compound & space group & case & method & remark & result & measured \\
\hline
MnGa2O4 & C2/m & - & N12 & not the ground state & largest spin moment on one atom 4.430 μB & MnGa2O4 (cubic, Fd-3m): ordered moment 3.6 μB (for Mn, 4.2 K) \\
Sc2VAlO6 & R3, rhombohedral & - & r2SCAN & - & largest spin moment on one atom 1.592 μB & - \\
TiVCoAl(110) slab & F-43m, cubic & film thickness 8.4 Å & r2SCAN & doubtful & largest spin moment on one atom 2.341 μB & - \\
Ba3In2O5Se & P4/mmm, tetragonal & P at the Se position (P_Se), 1-in-4 replacement & r2SCAN & doubtful & largest spin moment on one atom 0.741 μB & - \\
MnFe2F8 & I-42m & (101) surface, 13.0 Å film & HISS & not the ground state & largest spin moment on one atom 4.490 μB & - \\
Ca2CoTeO6 & P2_1/c, monoclinic & - & optPBE-vdW & - & largest spin moment on one atom 2.556 μB & ordered moment 2.37 μB (for Co, at 2.2 K, by neutron diffraction, on a powder) \\
Mn2CoAl & F-43m & - & MS0 & - & largest spin moment on one atom 3.554 μB & - \\
CuMnBiSe3 & P21/m & (100) surface, 15.1 Å film & r2SCAN+rVV10 & not the ground state & largest spin moment on one atom 4.447 μB & - \\
Pt6CoAl2 & Fmmm & - & r2SCAN & - & largest spin moment on one atom 2.054 μB & - \\
Cr4MoWS4Se8 & Cm, monoclinic & - & r2SCAN+rVV10 & - & largest spin moment on one atom 2.497 μB & - \\
tetragonal monostrontium ruthenate & I4/mcm, tetragonal & - & HSE06 & - & largest spin moment on one atom 1.436 μB & SrRuO3 (Pnma): ordered moment 1.4 μB (for Ru, neutron powder diffraction) \\
RbGeVCl6 & P312, trigonal & - & LDA & - & largest spin moment on one atom 1.877 μB & - \\
ScAgH4Cr2O10 & P-1, triclinic & neutral missing O atom (V_O) (site 3 of 5), 36 atoms per supercell & AM05 & doubtful: differences from other cells or methods may come from unequal k-meshes, smearings or other settings & largest spin moment on one atom 0.969 μB & - \\
Cs2TlTiCl6 & R-3 & - & LDA & - & largest spin moment on one atom 0.754 μB & - \\
double perovskite Sr2AlTaO6 & Fm-3m & Zn substituting for Al, 1 in 4 & PBEsol & - & largest spin moment on one atom 0.171 μB & - \\
Cs2InCrI6 & Fm-3m & - & PBEsol & not the ground state & largest spin moment on one atom 3.075 μB & - \\
manganese ditelluride & P-3m1, trigonal & Fe at the Mn position (Fe_Mn), 1-in-9 replacement & HSE06 & - & largest spin moment on one atom 4.014 μB & - \\
H2FePO5 & C2/c, monoclinic & - & r2SCAN+rVV10 & not the ground state & largest spin moment on one atom 4.068 μB & - \\
Sr2CuP2O8(001) slab & C2/m, monoclinic & film thickness 18.8 Å & optB88-vdW & not the ground state & largest spin moment on one atom 0.572 μB & - \\
cesium uranyl tetrachloride & C2/m, monoclinic & N at the O position (N_O), x_N = 25% & r2SCAN & doubtful: differences from other cells or methods may come from unequal k-meshes, smearings or other settings & largest spin moment on one atom 0.414 μB & - \\
copper(II) hexafluorozirconate(001) slab & C2/m, monoclinic & film thickness 12.4 Å & SCAN+rVV10 & - & largest spin moment on one atom 0.841 μB & - \\
gaspéite (nickelous carbonate) & - & - & LAK & not the ground state & largest spin moment on one atom 1.728 μB & ordered moment 1.9 μB (for Ni, at 4.5 K, by neutron diffraction, on a powder) \\
U4N4ICl3 & I4mm, tetragonal & - & PBEsol & - & largest spin moment on one atom 1.963 μB & - \\
dichlorobis(hydrazine)manganese(II) & C2/m, monoclinic & - & PBEsol+SOC & - & largest spin moment on one atom 4.445 μB; largest orbital moment on one atom, in size 0.002 μB & - \\
Ba2HoNbO6 & Fm-3m & (110) surface, 5.9 Å film & PBEsol & - & largest spin moment on one atom 3.777 μB & - \\
ErPd2In & Fm-3m & neutral In-on-Pd antisite, 32-atom cell & PBEsol & - & largest spin moment on one atom 2.610 μB & - \\
RaRhF6(11-20) slab & R-3m, rhombohedral & film thickness 3.8 Å & HSE06 & - & largest spin moment on one atom 0.680 μB & - \\
A-type yttrium(III) oxide & P-3m1, trigonal & Mo at the Y position (Mo_Y), 1-in-12 replacement & HSE06 & doubtful: two programs disagree under PBEsol & largest spin moment on one atom 2.472 μB & - \\
NiBiO4(110) slab & I4_1md, tetragonal & film thickness 4.7 Å & HISS & - & largest spin moment on one atom 0.960 μB & - \\
BaFeRhAs2(100) slab & I-4m2, tetragonal & film thickness 4.0 Å & HSE12 & - & largest spin moment on one atom 3.286 μB & - \\
Cs2RbFeF6 & Fm-3m, cubic & - & r2SCAN+rVV10 & - & largest spin moment on one atom 4.173 μB & - \\
Mg2FeTaO6 & R3 & - & PBEsol+U & not the ground state & largest spin moment on one atom 4.276 μB & - \\